Ag4CuI4Br (space group I-4, no. 82) by hybrid DFT (HSE06) → computed minimum direct band gap 2.37 eV
gamma-CuI (space group F-43m) by hybrid DFT (HSE06) → computed minimum direct band gap 2.72 eV [measured: band gap = 3.1 eV (zincblende)]
LiBi(TeO3)2 (space group Pc, no. 7) by DFT (r2SCAN) → computed minimum direct band gap 3.32 eV
KLaGeS4 (space group P21, no. 4) by hybrid DFT (HSE06) → computed minimum direct band gap 3.51 eV [measured: band gap = 3.4 eV (monoclinic)]
cesium silver lead fluoride (CsAgPbF6) (space group P312, no. 149) by hybrid DFT (HSE06) → computed minimum direct band gap 3.06 eV
thallium aluminum telluride (TlAlTe2) (space group I-42d, no. 122) by hybrid DFT (HSE06) → computed minimum direct band gap 2.39 eV
Tl2MgCl2F2 (space group I4/mmm, no. 139) by r2SCAN+rVV10 → computed minimum direct band gap 3.56 eV
CsHfIO6 (space group P2/c, no. 13) by hybrid DFT (HSE06) → computed minimum direct band gap 2.75 eV
Cu3VO4 (space group I-42m) by hybrid DFT (HSE06) → computed minimum direct band gap 2.01 eV [measured: optical gap = 1.17 eV (roughly, at an unstated temperature, by diffuse reflectance, on a powder)]
potassium chromium sulfide (KCrS) (space group P4/nmm, no. 129) by hybrid DFT (HSE06) → computed minimum direct band gap 0.43 eV
CrSBr (chromium sulfur bromide) (space group I41md, no. 109) by hybrid DFT (HSE06) → computed minimum direct band gap 2.34 eV [measured: CrSBr (Pmmn): optical gap = 1.34 eV (295 K, exciton resonance from polarised reflectance)]